First-principles data

GFN1-xTB (tight binding) run on SiSn in P63mc, no. 186, ε_biax = +2.25% in the (0001) plane finished: strain energy E_s = 9.626 meV/atom, average in-plane normal stress (+ tensile, − compressive) = 2.363 GPa
PET-OMat-S (machine-learned potential) run on MgCNi3 in Pm-3m, no. 221, ε_biax = -3.6% in the (001) plane finished: atomic volume = 10.5 A^3/atom
rev-vdW-DF2 run on graphite (carbon) in P63/mmc, no. 194 finished: atomic volume = 8.7 A^3/atom [measured: volume = 8.82 Å³/atom (diffraction)]
r²SCAN run on stishovite (SiO2) in P42/mnm, at 2 GPa finished: electron band mass = 0.45 mₑ [measured: SiO2 (amorphous): electron mass = 0.5 m_e (film, tunnelling effective mass, thermally grown thin oxide, Fowler-Nordheim tunnelling)]
GGA-PBEsol run on RuAgCu2 intermetallic in P4/mmm, no. 123 (remark: without LO-TO splitting) finished: highest Γ-point phonon frequency = 241 cm-1
GGA-PBEsol run on zinc-blende GaP in F-43m finished: maximum phonon frequency at Γ (simulation cell) = 359.5 cm-1
SevenNet-l3i5 (machine-learned potential) run on tantalum germanide TaGe3 in I4/mmm, no. 139 finished: atomic volume = 17.4 A^3/atom
GGA-PBE run on nickel diselenide in Pa-3, no. 205 finished: atomic volume = 17.4 A^3/atom [measured: volume = 17.67 Å³/atom (diffraction)]
PET-OMat-S (machine-learned potential) run on Ti2NbRu3 intermetallic in P4/mmm, no. 123 finished: polycrystalline shear modulus in the Voigt-Reuss-Hill approximation = 90.81 GPa, E_Hill = 238.6 GPa, single-crystal elastic constant C11 = 355.4 GPa, single-crystal elastic constant C12 = 123.4 GPa, single-crystal elastic constant C13 = 158.8 GPa, single-crystal elastic constant C33 = 329.2 GPa
DFT-LDA run on strontium zinc arsenide SrZn2As2 in P-3m1, no. 164 finished: atomic volume = 21.0 A^3/atom
r²SCAN run on cubic KTO, ε_biax = -3.6% in the (001) plane, all other strains zero finished: electron band mass = 0.39 mₑ [measured: unstrained KTaO3 (perovskite, Pm-3m): electron mass = 0.8 m_e (density-of-states, Seebeck coefficient)]
GGA-PBE run on aluminum nitride in F-43m, no. 216 finished: bulk modulus = 194 GPa [measured: AlN (4-coordinated, P63mc): bulk modulus = 194 GPa]
revPBE run on divanadium carbide in P-3m1, no. 164 finished: calculated E_gap = 0.00 eV [measured: VC0.5 (alloy, orthorhombic, Pbcn): band gap = 0 eV (a metal, no gap)]
SCAN run on cubic zirconium carbide, under 4 GPa pressure finished: calculated E_gap = 0.00 eV
r²SCAN run on B2 cobalt aluminide finished: atomic volume = 11.3 A^3/atom
GGA-PBEsol run on RuCuAl4 intermetallic in I422, no. 97 finished: electronic DOS in a window of about ±0.2 eV centered on the Fermi energy = 0.494 states/eV per atom, direction-averaged Drude plasma frequency = 5.775 eV, basal-plane Drude plasma energy ħω_p = 6.380 eV, ħω_p,c = 4.317 eV, ρ × λ (directional average) = 9.654 10⁻¹⁶ Ω m², ρλ figure of merit for basal-plane transport = 8.016 10⁻¹⁶ Ω m²